First-principles data

Calculations on Cd₂STe [R3m, no. 160] (R3m order with 50% unlike pairs) with Stillinger-Weber (force field) yield a volume of 29.1 Å^3/atom.
Calculations on Ta2SiGe [Pmc21] with PBEsol yield a volume of 15.8 Å^3/atom.
Calculations on Ta₈In [I4/mmm, no. 139] with MS-B86bl yield a volume of 18.2 Å^3/atom.
Calculations on MgZnO2 [Pmn21] with r²SCAN yield a volume of 11.8 Å^3/atom.
With EAM (force field), we obtain for Ta₆W [C2/m, no. 12] (+3% biaxial strain in the (010) plane) a volume of 18.0 Å^3/atom.
Calculations on Ba₂SeH₂ [I4/mmm, no. 139] (-1.6% uniaxial strain along [100]) with PET-MAD-S 1.6 (machine-learned potential) yield a volume of 23.9 Å^3/atom.
Calculations on Ba₃Pb₂Ge₂ [Immm, no. 71] with PBEsol yield a volume of 34.8 Å^3/atom.
Calculations on 1T-platinum ditelluride with HSE06 yield a volume of 25.1 Å^3/atom. When it is measured, the volume is 24.43 Å³/atom (diffraction).